Calculated properties

| formula | symmetry | system | functional | remark | atomic volume [Å³ per atom] | measured |
|---|---|---|---|---|---|---|
| MnGa2Al6 | P-62m, #189 | - | mBEEF | - | 15.4 | - |
| Sr3Li2Zn2As4 | P-3m1, #164 | - | PET-MAD-S 1.6 (machine-learned potential) | - | 23.2 | - |
| TiNi2Zn | P4/mmm, #123 | - | PET-OMat-S (machine-learned potential) | - | 12.8 | - |
| BaCu4As2 | R-3m, #166 | +0.8% biaxial strain in the (0001) plane | PBEsol | - | 17.6 | unstrained BaCu4As2 (R-3m): volume = 18.09 Å³/atom (diffraction) |
| Ba3SnTe4 | Pmm2, #25 | - | GAM | - | 45.0 | - |
| CdSiSbAs | I212121 | - | PET-MAD-S 1.6 (machine-learned potential) | - | 27.1 | - |
| AlGaN2 | P3m1, #156 | -1.2% uniaxial strain along [0001] | PBEsol | - | 10.8 | - |
| Fe5B2 | Cmmm | - | SevenNet-0 (machine-learned potential) | - | 9.8 | - |
| Sc4AlN5 | I4/m, #87 | - | r²SCAN | - | 10.9 | - |
| Tl2CuNiCl6 | P-3m1, #164 | - | PET-OMat-S (machine-learned potential) | - | 24.8 | - |
| CrAu6In | P4/mmm, #123 | spins alternating (001) planes | PBEsol | - | 17.2 | - |
| Y4Sb3Bi | P2/c, #13 | - | PBEsol | - | 29.1 | - |
| Al5SiS4 | I4/m | - | PET-MAD-S 1.6 (machine-learned potential) | - | 16.8 | - |
| Cu2ZnSnSSe3 | P1, #1 | -1.5% uniaxial strain along [001] | r²SCAN | - | 22.1 | - |
| Li4CrFe3O8 | P2/m, #10 | -1.6% biaxial strain in the (001) plane | r²SCAN | - | 8.8 | - |
| Fe2Co3Pt | P-3m1 | -1.2% uniaxial strain along [0001] | EAM (force field) | - | 11.4 | - |
| Cd4HgSe2Te3 | R3m, #160 | - | r²SCAN | - | 32.7 | - |
| In5P2Bi2Sb | C2 | - | r²SCAN | - | 32.2 | - |
| MnFeNi6 | P4/mmm, #123 | - | MEAM (force field) | - | 11.3 | - |
| C7Si5 | Pm, #6 | - | PET-MAD-S 1.6 (machine-learned potential) | - | 9.3 | - |
| Mg2Ag3PdAl4 | P1, #1 | +2.4% uniaxial strain along [100] | r²SCAN | - | 17.1 | - |
| K2TeAt6 | I4/m, #87 | - | r²SCAN | - | 46.4 | - |
| CdHg4Te5 | I-4, #82 | - | PBEsol | - | 34.5 | - |
| MgMnRu4Ga2 | P4/mmm, #123 | - | PET-OMat-S (machine-learned potential) | - | 13.9 | - |
| C4H10F4GeS2 | P2_1/c, #14 | at 6 GPa | SevenNet-0+D3(BJ) (machine-learned potential) | - | 7.8 | C4H10F4GeS2 (P21/c) at ambient pressure: volume = 10.28 Å³/atom (120 K, diffraction) |
| CoRhAs2 | Pmc2_1, #26 | - | PBEsol | - | 14.1 | - |
| ScBi3Fe2O9 | C2/m, #12 | - | PBEsol | - | 12.0 | - |
| NaSrRhF6 | P312, #149 | +1.6% biaxial strain in the (0001) plane | r²SCAN | - | 15.2 | - |
| CuZnInSe3 | Cm, #8 | - | MACE-MPA-0+D3(BJ) (machine-learned potential) | - | 23.8 | - |
| C8H6Br4 | P-1 | at 6 GPa | PET-OMAD-S+D3(BJ) (machine-learned potential) | - | 10.8 | C8H6Br4 (P-1) at ambient pressure: volume = 14.70 Å³/atom (100 K, diffraction) |
| Yb3Ag2HgGe3 | Cm | - | SevenNet-l3i5 (machine-learned potential) | - | 22.0 | - |
| Li8Cu | I4/mmm, #139 | +2% biaxial strain in the (100) plane | r²SCAN | doubtful | 18.1 | - |